Q: What does DFT-r2SCAN give for Y4Si3 (I-43d)?
A: The magnetic moment per atom is 0.00 μB/atom.

Q: What does DFT-r2SCAN give for the (110) surface of TiWP2 (Imm2)?
A: The surface energy γ is 2.26 J/m2.

Q: What does r²SCAN+rVV10 give for NdSb₃Te₆ (R3m, rhombohedral) (remark: 4f levels left out)?
A: The calculated energy band gap is 0.53 eV.

Q: What does DFT-r2SCAN give for filled skutterudite CeRu₄As₁₂?
A: The cell volume per atom is 18.2 A^3/atom.

Q: What does DFT-HSE06 give for 1T-GeS2 (P-3m1)?
A: The calculated energy band gap is 1.45 eV.
Experiment gives GeS2 (amorphous) an optical gap of 3.15 eV.

Task: estimate the r²SCAN+rVV10 result for Rb₇NbAs₄ (Pmn2₁, orthorhombic).
Answer: heat of formation -0.60 eV per atom

Q: What does DFT-r2SCAN give for SrIr₂GaSi(1 1 2) surface (P4/nmm, tetragonal)?
A: The surface energy γ is 1.30 J/m2.

Task: estimate the DFT-r2SCAN result for ScTi₅N₆ (C2/m, monoclinic).
Answer: magnetic moment per atom 0.00 μB/atom

Task: estimate the DFT-r2SCAN result for Li₄SrP₂(0001) surface (R3̄m, rhombohedral).
Answer: surface energy γ 0.52 J/m2

Task: estimate the r²SCAN+rVV10 result for SrMg₂P₂ (P3̄m1, trigonal).
Answer: heat of formation -1.16 eV per atom

Q: What does r²SCAN+rVV10 give for Cs₂Te₂ (Pbam, orthorhombic)?
A: The crystal density is 4.94 g/cm^3, the ΔE vs. competing phases is -43 meV/atom and the cohesive energy is 2.74 eV per atom.

Q: What does r²SCAN+rVV10 give for zinc-blende InBi?
A: The K_0 is 38 GPa.

Task: estimate the DFT-HSE06 result for In₂TeS₂ (R3m, rhombohedral).
Answer: calculated smallest direct gap 1.52 eV

Task: estimate the DFT-r2SCAN result for LiNbO3-type MgSnO₃.
Answer: magnetic moment per atom 0.00 μB/atom

Q: What does DFT-r2SCAN give for La₂Mn₃Cu₉As₇ (P6̄, hexagonal)?
A: The heat of formation is -0.48 eV per atom.

Q: What does DFT-r2SCAN give for orthorhombic PdSi?
A: The cell volume per atom is 14.8 A^3/atom.
When it is measured, the volume is 14.65 Å³/atom (diffraction).